Calculated properties

formula  space group  system  observed  theory  computed E$_{gap}$ [eV]
ilmenite-type TiMnO$_3$  -  -  -  r2SCAN+U+rVV10  2.59
ReAsTe  Pmn2$_1$  spin polarization neglected  -  DFT (r2SCAN)  0.08
TlAgCd2S4  I-4  -  -  hybrid DFT (HSE06)  1.10
FeAgK$_2$Br$_6$  P2$_1$/c  -  -  r2SCAN+rVV10  0.67
BiYRb$_2$S$_4$  P2/m  -  -  HSE06+D3  2.76
scheelite-type HfSiO4  I41/a  -  HfSiO4 (amorphous): band gap 6.0 eV  hybrid DFT (HSE06)  6.73
W$_2$LuRbO$_8$  I$\bar{4}$  -  -  hybrid DFT (HSE06)  5.08
beta-Fe2O(PO4)  I41/amd  -  -  hybrid DFT (HSE06)  0.00
CdTl$_2$GeSe$_4$  I$\bar{4}$2m  -  band gap 1.52 eV (polycrystal, 300 K, optical absorption)  hybrid DFT (HSE06)  1.24
Cs$_2$SiF$_6$  P6$_3$mc  -  -  DFT (r2SCAN)  8.12
ZnYbRb$_2$F$_6$  Fm$\bar{3}$m  -  -  hybrid DFT (HSE06)  1.61
CoCa$_2$H$_5$  I4mm  -  -  DD-r2SCANH  1.39